Formula & Symmetry & Case & Method & Remark & Result & experimental value \\
\hline
trigonal YAl₅N₆ & P3m1, No. 156 & (11-20) biaxial strain, ε∥ = +4.5%, ε⊥ = 0 & PBE & - & average electron effective mass 0.28 m0 & - \\
wurtzite gallium(III) phosphide & P6₃mc, No. 186 & +1.5% uniaxial deformation along [1-100] & PBEsol & - & unit-cell parameter a 3.870 angstrom; cell parameter along the c axis 6.302 angstrom; volumetric mass density 4.132 g/cc; average nearest-neighbour interatomic distance 2.355 angstrom; d_min(Ga–first shell) 2.355 angstrom; maximum distance from Ga to its first-shell neighbors 2.366 angstrom & GaP (P63mc): a = 3.842, c = 6.335 Å (nanostructure, synchrotron X-ray diffraction); unstrained GaP (F-43m): density 4.13 g/cm³ (theoretical density) \\
Zr3RuN4 & P-6m2 & - & PBE & - & formation energy per atom -0.94 eV/atom & - \\
hexagonal SbB₅N₆ & P-6m2, No. 187 & - & optB88-vdW & doubtful: it includes the strain energy of another functional's geometry & formation energy per atom 0.46 eV/atom & - \\
trigonal WSSe & P-3m1, No. 164 & - & PBE+D3(BJ) & - & calculated min. direct gap 1.716 eV & WSSe (alloy, P63/mmc): optical gap 1.77 eV (1 layer, micro-photoluminescence peak) \\
monoclinic CoIrPt₂CuAl₅ & Pm, No. 6 & - & PBEsol & - & V/N 13.2 Å^3/atom & - \\
monoclinic Cu₆Sn₅ & - & +3% equibiaxial strain in (001) & MACE-MPA-0 (machine-learned potential) & - & V/N 18.9 Å^3/atom & unstrained Cu6Sn5 (C2/c): volume 17.78 Å³/atom (diffraction) \\
tetragonal SnWO₅ & I4mm, No. 107 & at p = 6 GPa & B3LYP & - & calculated min. direct gap 4.389 eV & - \\
ScBiGa2O6 & R3 & - & BLYP & - & bulk modulus 103 GPa & - \\
Ca2YNbO6 & Cc & - & TPSS & doubtful: it includes the strain energy of another functional's geometry & formation energy per atom -3.05 eV/atom & - \\
monoclinic As₂Sb₂SeTe₅ & Cm, No. 8 & - & PBE+D3(BJ) & - & average distance from the As site to its 5 nearest neighbors 2.887 angstrom & - \\
monoclinic Cd₃HgS₃Se & Pm, No. 6 & uniaxial strain ∥ [001]: +3%, transverse dimensions constant & PBEsol & - & total energy per atom referenced to zero strain 5.218 meV/atom; axial stress under uniaxial loading (tensile positive) 2.367 GPa & - \\
monoclinic Si₆C₅Ge & Cm, No. 8 & -1.2% equibiaxial strain in (001) & PET-OMAD-S (machine-learned potential) & - & V/N 11.5 Å^3/atom & - \\
rhombohedral germanium monotelluride & - & - & PBEsol & - & elastic modulus C33 57.21 GPa; elastic modulus C44 40.99 GPa; Poisson's ratio (Voigt–Reuss–Hill average) 0.200; longitudinal wave velocity of the polycrystalline aggregate 3.734 km/s; aggregate shear-wave velocity VS 2.286 km/s; Debye temperature ΘD from the average sound velocity 253.2 K & Poisson's ratio 0.25 (rhombohedral, ceramic, 300 K, derived from ultrasonic sound velocities), longitudinal speed of sound 2.98 km/s (polycrystal, 300 K, resonant ultrasound), transverse speed of sound 1.8 km/s (polycrystal, resonant ultrasound spectroscopy), Debye temperature 166 K (calorimetric, low-temperature limit) \\
Hf3CN2 & P-3m1 & -1.6% biaxial strain in the (0001) plane & PBE & - & V/N 11.8 Å^3/atom & - \\
hexagonal Mg₂Ni & - & -3% uniaxial deformation along [0001] & PW91 & - & average DOS within approximately ±0.4 eV of the Fermi level 0.433 states/eV per atom & - \\